At the DFT-LDA level, AlHg$_2$CuSe$_4$ (No. 82) shows a formation energy of -0.42 eV per atom. At the optB88-vdW level, TlAuI6 (C2/m) (remark: doubtful: it includes the strain energy of another functional's geometry) shows a formation energy of -0.52 eV per atom. At the HSE06 hybrid DFT level, NiZr$_2$GeSi (No. 12) shows a formation energy of -0.97 eV per atom. According to r2SCAN meta-GGA, CoPt2O6 (P-31m) has a formation energy of -0.66 eV per atom. At the SOGGA level, β-TaNO (No. 14) shows a formation energy of -2.03 eV per atom. At the HSE06 hybrid DFT level, LiCr2IO6 (R3) (remark: doubtful: it includes the strain energy of another functional's geometry) shows a formation energy of -1.51 eV per atom. According to r2SCAN meta-GGA, Zn$_3$Ni$_2$Ba (No. 63) has a formation energy of -0.24 eV per atom. Measurements on ZrTiO4 (alloy, Pbcn) find a formation enthalpy of -2024 kJ/mol, or -3.496 eV/atom (298.15 K, oxide-melt solution calorimetry). At the SevenNet-l3i5 (machine-learned potential) level, ordered Zr$_{0.5}$Ti$_{0.5}$O$_2$ (No. 8) shows a formation energy of -3.15 eV per atom. According to PET-MAD-S 1.6 (machine-learned potential), ordered Mg$_{0.25}$Hg$_{0.5}$Zn$_{0.25}$Te (No. 160) has a formation energy of -0.51 eV per atom. According to r2SCAN meta-GGA, MnZrBa$_2$O$_6$ (No. 225) (remark: not the ground state) has a formation energy of -3.09 eV per atom. According to SevenNet-0 (machine-learned potential), In$_3$Hg$_2$Li$_3$Se$_8$ (No. 81) has a formation energy of -0.71 eV per atom. According to SevenNet-l3i5 (machine-learned potential), Ti$_2$HfMg$_3$N$_6$ (No. 12) has a formation energy of -1.40 eV per atom.